Computed values

## Mn3CrO8 [P1], element: Li
r2SCAN+U results
average Li binding energy at interstitial sites: 3.75 eV per atom
average Li insertion potential vs. Li metal: 3.75 V
volume expansion upon Li insertion: -0.2 %
inserted Li per f.u.: 1
ΔE vs. competing phases (Li-filled host): 42 meV atom⁻¹

## KCu2Mo2Cl9 [P-6]
r²SCAN results
energy gain of noncollinear order over the lowest collinear state: 0.0 meV per magnetic atom
non-collinear energy gain ΔE at fixed cell and atomic positions: 0.0 meV per magnetic atom
energy gain of noncoplanar order over the lowest coplanar or collinear state: 0.0 meV per magnetic atom
energy gain ΔE of the lowest spin order identified, collinear or noncollinear, vs. the candidate's own order: 0.0 meV per magnetic atom
net magnetisation per magnetic atom with non-collinear spins allowed: 0.00 μB
net magnetization μ₀M with unconstrained spin directions: 0.00 T

## TlV2Cl5 [P21/m]
r2SCAN+rVV10 results
enthalpy of formation: -1.60 eV per atom

## Y3MnAl3Ge2 [P-62m]
PBE results
volumetric mass density: 5.10 g/cm^3
E_compound − E_competing phases: -13 meV atom⁻¹
energy of cohesion: 4.46 eV per atom
Fermi-level density of states: 0.54 per eV per atom

## CaAg3Si2 [P6/mmm]
r²SCAN results
volumetric mass density: 6.04 g/cm^3
E_compound − E_competing phases: 253 meV atom⁻¹
energy of cohesion: 3.34 eV per atom
Fermi-level density of states: 0.44 per eV per atom

## cubic elpasolite CLLB
r2SCAN+rVV10 results
volume per atom: 35.0 Å³ per atom

## Bi2HgO2Br2 [I4/mmm]
r2SCAN+rVV10 results
volumetric mass density: 8.32 g/cm^3
energy of cohesion: 3.13 eV per atom

## V2O3(OH) [Pmc21]
r2SCAN+U results
volumetric mass density: 4.08 g/cm^3
E_compound − E_competing phases: 9 meV atom⁻¹

## CaSm3N [Pm-3m]
the Hubbard-I limit (on PBEsol, with multiplets scaled to measurement) results
E(empty 4f) − EF: 0.90 eV
rare-earth valence (Hubbard-I): 3

## Cs2CaGe4 [R3]
HSE06 results
volume per atom: 36.5 Å³ per atom

## Sc6OsPd2 [P-62m]
PBE results
net magnetization: 0.00 μB per atom

## TiRuP [P-62m]
r²SCAN results
volume per atom: 13.7 Å³ per atom

## chalcopyrite copper gallium telluride
r²SCAN results
net magnetization: 0.00 μB per atom

## CuTeCl [C2]
HSE06 results
computed bandgap: 1.49 eV
observed: CuTeCl (I41/amd): optical gap 1.4 eV (single crystal, 298 K, spectral reflectance)

## RaNiI6 [R-3m]
r2SCAN+rVV10 results
net magnetization: 0.04 μB per atom

## Hg2Ti4N3 [P-3m1]
r²SCAN results
volumetric mass density: 9.16 g/cm^3
E_compound − E_competing phases: 44 meV atom⁻¹
energy of cohesion: 5.12 eV per atom
Fermi-level density of states: 0.53 per eV per atom

## Cs3Pd6Se8 [Amm2]
r²SCAN results
volumetric mass density: 5.26 g/cm^3
E_compound − E_competing phases: 33 meV atom⁻¹
energy of cohesion: 3.49 eV per atom
Fermi-level density of states: 0.43 per eV per atom

## MgZnP4 [P21/c]
r2SCAN+rVV10 results
net magnetization: 0.00 μB per atom

## Na3Fe4O8 [P-4]
r²SCAN results
net magnetization: 0.07 μB per atom

## CoMoCl5 [Cmme]
r2SCAN+U+rVV10 results
net magnetization: 0.00 μB per atom

## Cs2RbSrBr5 [P21]
r²SCAN results
enthalpy of formation: -2.16 eV per atom

## La2Pd2Cd [P4/mbm]
r²SCAN results
volume per atom: 24.7 Å³ per atom

## CaAgAuAl2 [P4/nmm]
r²SCAN results
B0: 81 GPa

## SrAlGeH [P3m1]
r2SCANh results
computed bandgap: 1.01 eV